Simulation summary

* K2Ca2AsP (space group P4mm): MACE-MPA-0 (machine-learned potential) formation energy -0.83 eV/atom
* Hf3Si4Ge7 (space group Cm): PET-OMat-S (machine-learned potential) formation energy 0.02 eV/atom
* HfV3Si4 (space group Pm): DFT-PBEsol formation energy -0.52 eV/atom
* Ge3Si3N8 (space group C2): PBE+D3(BJ) (remark: doubtful: it includes the strain energy of another functional's geometry) formation energy -0.60 eV/atom
* half-Heusler CdCuSb: PBE+D3 formation energy 0.01 eV/atom
* InGaS2 (space group P-6m2): DFT (LDA) formation energy -0.65 eV/atom
* 2H-SiC (space group P6_3mc), started as wurtzite: DFT-PBE formation energy -0.27 eV/atom; vs experiment: SiC (β, cubic, F-43m): formation enthalpy -65.3 kJ/mol (298 K)
* Ba2N (space group R-3m): rev-vdW-DF2 (remark: doubtful: it includes the strain energy of another functional's geometry) formation energy -0.59 eV/atom
* LiAuB2Si2 (space group P-3m1): DFT-PBE formation energy 0.19 eV/atom
* SnSSe, sheet: DFT-r2SCAN formation energy -0.45 eV/atom
* Ti3Mn3InSb (space group Amm2): DFT-PBEsol (remark: doubtful) formation energy -0.07 eV/atom
* Bi2O2ICl (space group Pmn2_1): r2SCAN+D3(BJ) formation energy -1.23 eV/atom
* VSiC2 (space group P3m1): PET-OMat-S (machine-learned potential) formation energy 0.03 eV/atom
* paraelectric LiTaO3: r2SCAN+rVV10 (remark: doubtful: it includes the strain energy of another functional's geometry) formation energy -2.99 eV/atom; vs experiment: LiTaO3 (rhombohedral, R3c): formation enthalpy -1416 kJ/mol, or -2.935 eV/atom (powder, 298 K, oxide melt solution calorimetry with thermochemical cycle)
* SnGeSSe (space group Pmc21): MACE-MPA-0 (machine-learned potential) (remark: doubtful: it relaxed to a cell whose proportions differ from the given one's by over 8%) formation energy -0.35 eV/atom
* PtAg2Cu3 (space group Cm): DFT-PBEsol formation energy 0.04 eV/atom
* GaInN2 (space group R-3m): SCAN (remark: doubtful: it includes the strain energy of another functional's geometry) formation energy 0.04 eV/atom
* PbZrO3 (space group P4mm): SCAN (remark: doubtful: it includes the strain energy of another functional's geometry) formation energy -2.78 eV/atom
* stannite Cu2HgSnSe4 (space group I-42m): DFT (LDA) formation energy -0.25 eV/atom
* LaC6 (space group Pm-3m): r2SCAN+rVV10 formation energy 1.86 eV/atom
* Pd3Nb2S8 (space group Pbam): PET-OMat-S+D3(BJ) (machine-learned potential) formation energy -0.77 eV/atom
* BiSbNi2O6 (space group R3): PBE+U formation energy -1.58 eV/atom
* zinc blende SnGe: PET-MAD-S 1.6 (machine-learned potential) formation energy 0.02 eV/atom
* LiV7O12 (space group C2/m): PBE+U formation energy -2.37 eV/atom
* Au2SiCO (space group Amm2): DFT-PBEsol formation energy 0.41 eV/atom
* MoReS2Te2 (space group Pm): DFT (LDA) (remark: doubtful: it includes the strain energy of another functional's geometry) formation energy -0.46 eV/atom
* Sr2SiN2Cl2 (space group C2/m): r2SCAN+rVV10 formation energy -1.66 eV/atom
* Sr2InTaO6 (space group I4/m): DFT-r2SCAN formation energy -3.00 eV/atom
* NbMoN2Br2 (space group P-6m2): SevenNet-l3i5 (machine-learned potential) (remark: doubtful: it includes the strain energy of another functional's geometry) formation energy 0.08 eV/atom
* ZrGeSi2O8 (space group P2/m): SCAN (remark: doubtful: it includes the strain energy of another functional's geometry) formation energy -2.75 eV/atom
* Ta3Mo2CrN6 (space group P3m1): MACE-MPA-0 (machine-learned potential) formation energy -0.68 eV/atom
* TaNb2P3 (space group P3m1): DFT-PBEsol formation energy -0.16 eV/atom